rock-salt zinc monosulfide | GGA-PBEsol | bulk modulus K 100 GPa [measured: bulk modulus 85 GPa (high-pressure phase, powder, isothermal, extrapolated to zero pressure, derivative assumed 4, static compression)]
InN4Sc3 (space group Pm-3m, #221) | LAK | bulk modulus K 202 GPa
Cd2STe (space group P-4m2, #115) | PET-OMat-S (machine-learned potential) | bulk modulus K 43 GPa
As2GaInN4 (space group P3m1, #156) | GGA-PBE | bulk modulus K 109 GPa
ThGa (space group Cmcm) | PET-OMat-S (machine-learned potential) | bulk modulus K 76 GPa
cubic lead(II) titanate (space group Pm-3m, #221), lattice fixed to that of BaTiO3 | GGA-PBEsol | bulk modulus K 153 GPa [measured: unstrained PbTiO3 (tetragonal perovskite, P4mm): bulk modulus 85.7 GPa (X-ray diffraction)]
GeMg2O6Sn (space group R3, #146) | SevenNet-0 (machine-learned potential) | bulk modulus K 149 GPa
In2Ga2AlN5 (space group I-4m2) | PET-OMAD-S (machine-learned potential) | bulk modulus K 161 GPa
B2 CoHf | LDA (remark: not the ground state) | bulk modulus K 194 GPa
As2BiGa3 (space group I-4m2, #119) | r²SCAN | bulk modulus K 59 GPa
B1 germanium carbide | r²SCAN | bulk modulus K 186 GPa
Al5Cu4Pt (space group C2/m, #12) | PET-OMat-S (machine-learned potential) | bulk modulus K 119 GPa
Al2PBi (space group R3m), on the lattice of Al2PSb | PET-OMat-S (machine-learned potential) | bulk modulus K 64 GPa
ScInN2 (space group P-4m2) | GGA-PBEsol | bulk modulus K 141 GPa
Pb2S6SnZr (space group Cm, #8) | MACE-MPA-0 (machine-learned potential) (remark: doubtful: it relaxed to a cell whose proportions differ from the given one's by over 8%) | bulk modulus K 29 GPa
CNNbTa (space group Pmm2, #25) | SevenNet-0 (machine-learned potential) | bulk modulus K 283 GPa
zinc-blende GaP (space group F-43m) | r²SCAN | bulk modulus K 90 GPa [measured: bulk modulus 88.7 GPa]
CN3Zr4 (space group Pm-3m, #221), at 7.5 GPa | PET-MAD-S 1.6 (machine-learned potential) | bulk modulus K 249 GPa
Mg7Nb (space group Fm-3m, #225) | MACE-MPA-0 (machine-learned potential) | bulk modulus K 49 GPa
FePd3 (space group Pm-3m, #221), lattice fixed to that of Ni3Fe | MACE-MPA-0 (machine-learned potential) | bulk modulus K 609 GPa [measured: FePd3 (atomically ordered cubic (Cu3Au type), Pm-3m): bulk modulus 188 GPa (single crystal, high-pressure single-crystal neutron diffraction)]
Nb (space group Im-3m) | WC | bulk modulus K 179 GPa [measured: bulk modulus 170.2 GPa (298 K, isothermal)]
Ge5Si9 (space group R3m) | MACE-MPA-0 (machine-learned potential) | bulk modulus K 81 GPa
cubic molybdic anhydride, lattice fixed to that of OsO3 | PET-MAD-S 1.6 (machine-learned potential) | bulk modulus K 256 GPa
Co3Fe4Ni (space group Im-3m, #229) | GGA-PBE | bulk modulus K 190 GPa